VSb2 in I4/mcm, tetragonal, NM calculation by r2SCAN => volume 20.1 Å³ per atom [observed: VSb2 (I4/mcm): volume = 20.18 Å³/atom (293 K, diffraction)]
Tl4CuO2I2 in Ibam by r2SCAN+rVV10 => volume 28.1 Å³ per atom
Cs2FeVO5 in Imma by r2SCAN => volume 20.6 Å³ per atom
BaSiF6 in F-43m, cubic by PBE => volume 16.5 Å³ per atom [observed: BaSiF6 (R-3m): volume = 13.08 Å³/atom (diffraction)]